t-Te: theory against experiment

Lattice constant a. Calculations give 4.505 Å with PBE, 4.465 Å with r2SCAN+D3(BJ), 4.311 Å with PBE+D3(BJ), 4.395 Å with rev-vdW-DF2, 4.285 Å with LDA, 4.62 Å with r2SCAN and 4.314 Å with PBEsol. In the lab it is 4.457 Å (A8, hexagonal, 298 K), 4.45 Å (hexagonal, helical chains, 295 K), 4.46 Å (trigonal) and 4.457 Å (hexagonal (A8), 293 K).

Young's modulus. Calculations give 50.82 GPa with PBE+D3, 27.84 GPa with r2SCAN, 68.37 GPa with revPBE+D3(BJ), 58.91 GPa with PBE+D3(BJ), 58.15 GPa with PBEsol, 35.74 GPa with PET-OMat-S+D3(BJ) (machine-learned potential), 37.01 GPa with PBE, 50.32 GPa with AM05, 21.35 GPa with PET-MAD-S 1.6 (machine-learned potential), 61.08 GPa with LDA and 30.17 GPa with PET-OMat-S (machine-learned potential). Experiment gives 41.2 GPa (291 K) and 41.369 GPa.

C33. Calculations give 71.54 GPa with AM05, 74.92 GPa with PBE+D3, 90.06 GPa with revPBE+D3(BJ), 65.03 GPa with PBE, 48.73 GPa with PET-OMat-S (machine-learned potential), 89.31 GPa with LDA, 60.27 GPa with r2SCAN, 55.78 GPa with PET-OMat-S+D3(BJ) (machine-learned potential), 45.56 GPa with PET-MAD-S 1.6 (machine-learned potential), 88.4 GPa with PBEsol and 87.06 GPa with PBE+D3(BJ). In the lab it is 70 GPa (trigonal, single crystal), 72.2 GPa (trigonal, adiabatic) and 71.7 GPa (single crystal).

Band gap. Calculations give 0.42 eV with GW (G0W0 from PBE), 0.30 eV with r2SCAN+D3(BJ), 0.00 eV with PBEsol+SOC, 0.00 eV with LDA, 0.00 eV with PBEsol, 0.17 eV with PBE, 0.50 eV with r2SCAN, 0.00 eV with WC, 0.43 eV with GW (G0W0 from LDA), 0.44 eV with GW (G0W0 from PBEsol), 0.61 eV with HSE06, 0.00 eV with LDA (VWN), 0.00 eV with PBEsol+D3 and 0.34 eV with r2SCAN+D4. In the lab it is 0.33 eV, 0.34 eV (hexagonal), 0.32 eV (hexagonal, electrical conductivity) and 0.34 eV (at 10 K, by optical absorption, on a single crystal).

Shear modulus. Calculations give 28.02 GPa with revPBE+D3(BJ), 8.21 GPa with PET-MAD-S 1.6 (machine-learned potential), 20.73 GPa with PBE+D3, 11.68 GPa with PET-OMat-S (machine-learned potential), 23.95 GPa with PBE+D3(BJ), 24.59 GPa with LDA, 15.55 GPa with PBE, 20.53 GPa with AM05, 13.47 GPa with PET-OMat-S+D3(BJ) (machine-learned potential), 11.45 GPa with r2SCAN and 23.54 GPa with PBEsol. Experiment gives 16.67 GPa (A8, approximate), 16 GPa (trigonal), 15.7 GPa (291 K) and 16.7 GPa (A8).

Cohesive energy. Calculations give 2.42 eV/atom with PBE. Experiment gives 196.73 kJ/mol, or 2.039 eV per atom (enthalpy of atomization at 298 K) and 197 kJ/mol, or 2.04 eV per atom (heat of atomisation).

Bulk modulus. Calculations give 20.83 GPa with PBE, 16.37 GPa with r2SCAN, 40.68 GPa with revPBE+D3(BJ), 36.35 GPa with PBE+D3(BJ), 30.55 GPa with AM05, 36.61 GPa with PBEsol, 30.91 GPa with PBE+D3, 39.89 GPa with LDA, 34.45 GPa with PET-OMat-S+D3(BJ) (machine-learned potential), 24.11 GPa with PET-OMat-S (machine-learned potential) and 17.83 GPa with PET-MAD-S 1.6 (machine-learned potential). Experiment gives 23.3 GPa (298 K).

Highest zone-center phonon (calculated without LO-TO splitting). Calculations give 142.2 cm⁻¹ with r2SCAN, 122 cm⁻¹ with rev-vdW-DF2, 124.6 cm⁻¹ with LDA, 137.6 cm⁻¹ with r2SCAN+D3(BJ), 136.9 cm⁻¹ with r2SCAN+rVV10, 123 cm⁻¹ with rVV10, 133.8 cm⁻¹ with PET-OMat-S (machine-learned potential), 129.8 cm⁻¹ with AM05, 122.3 cm⁻¹ with WC, 140 cm⁻¹ with r2SCAN+D3(BJ)-ATM, 129.4 cm⁻¹ with PBE, 125.6 cm⁻¹ with PBEsol, 125.9 cm⁻¹ with PBE+rVV10L and 128.2 cm⁻¹ with PBEsol+D3. In the lab it is 140 cm⁻¹ (trigonal, 300 K, Raman scattering), 142 cm⁻¹ (crystalline tellurium, Raman scattering) and 141 cm⁻¹ (Raman at room temperature).

C11. Calculations give 20.76 GPa with r2SCAN, 59.63 GPa with LDA, 32.22 GPa with PET-OMat-S (machine-learned potential), 22.61 GPa with PET-MAD-S 1.6 (machine-learned potential), 52.23 GPa with PBE+D3, 53.89 GPa with PBEsol, 57.46 GPa with PBE+D3(BJ), 46.97 GPa with AM05, 45.22 GPa with PET-OMat-S+D3(BJ) (machine-learned potential), 64.69 GPa with revPBE+D3(BJ) and 28.91 GPa with PBE. Measurements give 32.7 GPa (trigonal, single crystal), 33 GPa and 32.57 GPa (single crystal).

Volume. Calculations give 37.87 Å³/atom with vdW-DF, 34.9 Å³/atom with PBE, 32.15 Å³/atom with PBEsol+SOC, 31.46 Å³/atom with LDA, 32.74 Å³/atom with PET-OMat-S+D3(BJ) (machine-learned potential), 36.13 Å³/atom with r2SCAN, 34.31 Å³/atom with r2SCAN+rVV10, 32.34 Å³/atom with AM05, 36.52 Å³/atom with PET-MAD-S 1.6 (machine-learned potential), 35.18 Å³/atom with PET-OMat-S (machine-learned potential), 33.33 Å³/atom with optB86b-vdW, 32.74 Å³/atom with SCAN+rVV10, 34.97 Å³/atom with PW91 and 32.03 Å³/atom with PBEsol. Experiment gives 33.77 Å³/atom (diffraction).